Simulation summary

ordered ZrPtGe0.5Si0.5(11-20) surface in R3m, No. 160, d_slab = 8.7 Å
functional: HSE06@PBE
remark: doubtful: the step to a band edge, which was taken from another method's bands, may not hold here
calculated lowest direct band-gap energy E_dir: 0.301 eV

wurtzite GaAs in P63mc, (10-10) surface, 13.9 Å film
functional: HSE06@PBE
calculated lowest direct band-gap energy E_dir: 1.472 eV
lab value: bulk GaAs (F-43m): band gap = 1.35 eV (direct)

BaBiO2Cl(1 0 0) surface in Cmcm, No. 63, d_slab = 11.6 Å
functional: r2SCAN meta-GGA
calculated lowest direct band-gap energy E_dir: 2.296 eV
lab value: bulk BaBiO2Cl (Cmcm): band gap = 3.71 eV (powder, UV-vis diffuse reflectance)

HfSe2 (hafnium(IV) selenide) in P63/mmc, No. 194, two-dimensional (2D) nanosheet, 3-layer stack
functional: r2SCAN meta-GGA
calculated lowest direct band-gap energy E_dir: 1.248 eV
lab value: bulk HfSe2 (1T, P-3m1): smallest direct gap = 2.02 eV (reflectivity)

CaBe2As2(11-20) surface in P-3m1, No. 164, d_slab = 7.6 Å
functional: HSE06 hybrid DFT
calculated lowest direct band-gap energy E_dir: 2.502 eV

AlN, (001) film, about 10 Å thick, with Sc for the outermost Al
functional: r2SCAN+rVV10
calculated lowest direct band-gap energy E_dir: 0.818 eV

Sb2S3 (antimony(III) sulfide) in R-3m, No. 166
functional: PBE+D3(BJ)
calculated lowest direct band-gap energy E_dir: 0.190 eV
lab value: Sb2S3 (Pnma): smallest direct gap = 1.72 eV (single crystal, direct, optical absorption)

GaN (gallium mononitride), (10-10) surface plane, d_slab = 11.2 Å
functional: RPBE+D3
calculated lowest direct band-gap energy E_dir: 1.509 eV
lab value: bulk GaN (wurtzite, P63mc): band gap = 3.42 eV (300 K)

ordered Mg0.5Cd0.5S(11-20) surface in R3m, No. 160, d_slab = 4.1 Å
functional: HSEsol
calculated lowest direct band-gap energy E_dir: 3.809 eV

SiSn in Imm2, (100) surface, 8.4 Å film, hydrogen-capped
functional: DFT-LDA
calculated lowest direct band-gap energy E_dir: 1.155 eV

orthorhombic germanium(II) sulfide in Pnma, No. 62, two-dimensional (2D) nanosheet, 2-layer stack
functional: DFT-LDA
calculated lowest direct band-gap energy E_dir: 1.389 eV
lab value: bulk GeS (Pnma): smallest direct gap = 1.59 eV (single crystal, 295 K, photoreflectance)

ScInN2 in R-3m, (10-10) surface, 3.8 Å film
functional: DFT-LDA
calculated lowest direct band-gap energy E_dir: 0.515 eV

Sb2Cl3I3 in P31m
functional: rSCAN
calculated lowest direct band-gap energy E_dir: 2.449 eV

Rh2S3 (dirhodium trisulfide), (0001) thin film, ~8 Å thick
functional: DFT (PBE)
calculated lowest direct band-gap energy E_dir: 0.470 eV

ordered Mg0.5Zn0.5Te(11-20) surface in R3m, No. 160, d_slab = 8.8 Å
functional: DFT (PBEsol)
calculated lowest direct band-gap energy E_dir: 2.089 eV

HfOS (hafnium oxysulfide) in P213, No. 198, (0 0 1) surface plane, d_slab = 5.6 Å
functional: PBE0@PBE
calculated lowest direct band-gap energy E_dir: 4.590 eV

ordered Hf0.5Zr0.5O2 in P21, No. 4
functional: PBE0@PBE
calculated lowest direct band-gap energy E_dir: 6.485 eV

Li3AuS2 in Ibam
functional: HSE06@PBE
calculated lowest direct band-gap energy E_dir: 2.601 eV

fluorite-type strontium dichloride(1 1 0) surface, d_slab = 22.0 Å
functional: HSE06@PBE
calculated lowest direct band-gap energy E_dir: 5.873 eV
lab value: bulk SrCl2 (Fm-3m): band gap = 7.5 eV

MgO (magnesium monoxide), (0 0 1) surface plane, d_slab = 12.6 Å
functional: HSEsol
calculated lowest direct band-gap energy E_dir: 5.084 eV
lab value: bulk MgO (rock salt, Fm-3m): band gap = 7.7 eV

ordered Sn0.5Si0.5O2(0 1 0) surface in Cmmm, No. 65, d_slab = 13.0 Å
functional: PBE0@PBE
calculated lowest direct band-gap energy E_dir: 3.883 eV

ordered Mg0.5Hg0.5I2 in P21/m, No. 11, two-dimensional (2D) nanosheet, 2-layer stack
functional: HSE06@PBE
calculated lowest direct band-gap energy E_dir: 2.716 eV

SiO2 in Pna21
functional: HSE06@PBE
calculated lowest direct band-gap energy E_dir: 7.566 eV
lab value: SiO2 (P42/mnm): optical gap = 8.75 eV (single crystal, 290 K, optical absorption threshold)

B2 caesium iodide(1 1 0) surface, d_slab = 6.4 Å
functional: HSE06 hybrid DFT
calculated lowest direct band-gap energy E_dir: 4.412 eV
lab value: bulk CsI (Pm-3m): band gap = 6.2 eV

double perovskite Ba2ZnMoO6
functional: DFT (PBE)
calculated lowest direct band-gap energy E_dir: 2.341 eV

CaO (calcia), (1 1 0) surface plane, d_slab = 8.6 Å
functional: HSE06@PBE
calculated lowest direct band-gap energy E_dir: 3.428 eV
lab value: bulk CaO (NaCl structure, Fm-3m): smallest direct gap = 6.88 eV (2 K, at X)

In5GaSe4S2 in Cm, No. 8
functional: HSE06@PBE
calculated lowest direct band-gap energy E_dir: 1.185 eV

PtSeTe in P3m1, (11-20) surface, 3.9 Å film
functional: DFT (PBE)
calculated lowest direct band-gap energy E_dir: 1.056 eV

ordered Cd0.8Hg0.2S(1 0 0) surface in I-4m2, No. 119, d_slab = 4.2 Å
functional: DFT (PBE)
calculated lowest direct band-gap energy E_dir: 1.795 eV

wurtzite AlAs in P63mc
functional: DFT (PBEsol)
calculated lowest direct band-gap energy E_dir: 1.698 eV
lab value: AlAs (zincblende, F-43m): smallest direct gap = 3.02 eV (300 K, earlier measurement quoted from literature)

Rb2O (dirubidium oxide) in R-3m, No. 166
functional: r2SCAN meta-GGA
calculated lowest direct band-gap energy E_dir: 0.738 eV

rhombohedral indium sesquioxide(0001) surface, d_slab = 14.5 Å
functional: HSE06@PBE
calculated lowest direct band-gap energy E_dir: 2.682 eV
lab value: bulk In2O3 (Ia-3): optical gap = 3.7 eV